Computed values

| formula | space group | system | functional | calculated band gap [eV] | measured |
|---|---|---|---|---|---|
| Cs₂KCoH₆ | Fm3̄m | - | r²SCAN+SOC | 2.2 | - |
| ordered Sn₀.₂₅Ge₀.₇₅S₂ | P4̄ | - | GW (G₀W₀@r²SCAN) | 3.8 | - |
| RbMgAgTe₂ | I4̄m2 | -1% uniaxial deformation along [001] | GW (G₀W₀@HSE06) | 2.8 | - |
| LiRh2Ge | Immm | - | r²SCAN+rVV10 | 0.0 | - |
| AlSc₂In₃N₆ | P3m1 | - | HSE06 | 2.8 | - |
| Rb₂PbSe₂O₈ | R3̄m | - | HSE06 | 5.3 | - |
| SrCu₂O₂ | I4₁/amd | - | HSE06 | 3.2 | band gap = 3.2 eV (p-type) |
| KMg₂Cd₂Bi₃ | R3̄m | - | HISS | 0.3 | - |
| tetragonal YOF | P4/nmm | +1.5% shear strain between [110] and [001] | PBEsol | 5.0 | unstrained YOF (R-3m): band gap = 7.2 eV (powder) |
| Ag₂HgGeSe₄ | I4̄2m | - | HSE06 | 0.5 | - |
| Hf₂TiZr₆Ag₃ | Cmmm | (001)-plane biaxial strain: -1.5% | HSE06 | 0.0 | - |
| BaAu5 | P6/mmm | - | r²SCAN+D3(BJ)-ATM | 0.0 | band gap = 0 eV (a metal, no gap) |